{"compound": "tetragonal ThTiO₄", "space_group": "I4₁/amd", "method": "the RPA on formation and cohesion (on r2SCAN's orbitals)", "remark": "from hcp Ti", "ACFDT-RPA formation energy [eV/atom]": -3.56}
{"compound": "D023 HfAl₃", "space_group": "I4/mmm", "experimental value": "formation enthalpy = -148 kJ/mol (give or take 0.021, at 300 K, by direct drop calorimetry)", "method": "the RPA on formation and cohesion (on r2SCAN's orbitals)", "ACFDT-RPA formation energy [eV/atom]": -0.40, "RPA cohesive energy [eV/atom]": 4.41}
{"compound": "orthorhombic HfTiGe₄", "space_group": "Amm2", "method": "the RPA on formation and cohesion (on r2SCAN's orbitals)", "remark": "from hcp Ti", "ACFDT-RPA formation energy [eV/atom]": -0.41}
{"compound": "rhombohedral TiCrC₂", "space_group": "R3̄m", "method": "the RPA on formation and cohesion (on r2SCAN's orbitals)", "remark": "from hcp Ti", "ACFDT-RPA formation energy [eV/atom]": -0.41}
{"compound": "orthorhombic Nb₃C₂", "space_group": "Fddd", "method": "the RPA on formation and cohesion (on r2SCAN's orbitals)", "ACFDT-RPA formation energy [eV/atom]": -0.64, "RPA cohesive energy [eV/atom]": 7.66}
{"compound": "tetragonal CaCoC", "space_group": "P4₂/mmc", "method": "the RPA on formation and cohesion (on r2SCAN's orbitals)", "remark": "from ferromagnetic hcp Co", "ACFDT-RPA formation energy [eV/atom]": 0.17}
{"compound": "BaPdSi3", "space_group": "I4mm", "method": "the RPA on formation and cohesion (on r2SCAN's orbitals)", "ACFDT-RPA formation energy [eV/atom]": -0.47, "RPA cohesive energy [eV/atom]": 4.23}
{"compound": "orthorhombic CaNiIn₄", "space_group": "Cmcm", "method": "the RPA on formation and cohesion (on r2SCAN's orbitals)", "remark": "from fcc In", "ACFDT-RPA formation energy [eV/atom]": -0.31}
{"compound": "C49-TiSi₂", "experimental value": "TiSi2 (orthorhombic, Fddd): formation enthalpy = -42.9 kcal/mol", "method": "the RPA on formation and cohesion (on r2SCAN's orbitals)", "remark": "from hcp Ti", "ACFDT-RPA formation energy [eV/atom]": -0.47}
{"compound": "orthorhombic ScGe₂", "space_group": "Cmcm", "method": "the RPA on formation and cohesion (on r2SCAN's orbitals)", "ACFDT-RPA formation energy [eV/atom]": -0.53, "RPA cohesive energy [eV/atom]": 4.42}
{"compound": "rhombohedral NaPbF₃", "space_group": "R3c", "method": "the RPA on formation and cohesion (on r2SCAN's orbitals)", "ACFDT-RPA formation energy [eV/atom]": -2.61, "RPA cohesive energy [eV/atom]": 3.85}
{"compound": "orthorhombic Ho₂Rh₅B₄", "space_group": "Fmmm", "method": "the RPA on formation and cohesion (on r2SCAN's orbitals)", "ACFDT-RPA formation energy [eV/atom]": -0.72}